- BaTe (space group #164): DFT-HSE06 theoretical least direct gap 2.50 eV, theoretical band gap with spin-orbit coupling 1.98 eV
- TiZn3Ge2O9 (space group #147): r2SCAN+rVV10 theoretical least direct gap 3.18 eV
- Ba7PoS6 (space group #148): DFT-HSE06 theoretical least direct gap 2.81 eV, theoretical band gap with spin-orbit coupling 2.22 eV
- SrNa3Cs4SbTe3 (space group #12): HSE06+D3 theoretical least direct gap 2.22 eV, theoretical band gap with spin-orbit coupling 2.10 eV, density 4.22 g/cm³, energy above competing phases 37 meV/atom
- Ta2CaO4 (space group #25): DFT-HSE06 theoretical least direct gap 2.63 eV, theoretical band gap with spin-orbit coupling 2.05 eV
- ScInGa2N4 (space group Pc): DFT-HSE06 theoretical least direct gap 3.19 eV, theoretical band gap with spin-orbit coupling 3.18 eV
- CsSe3S3 (space group #15): DFT-HSE06 theoretical least direct gap 2.14 eV
- NbBiO4 (space group #52): DFT-HSE06 theoretical least direct gap 4.47 eV, theoretical band gap with spin-orbit coupling 4.10 eV; vs experiment: optical gap 3.08 eV (at an unstated temperature, by diffuse reflectance, on a polycrystal); NbBiO4 (P-1): band gap 3.36 eV (powder, diffuse reflectance)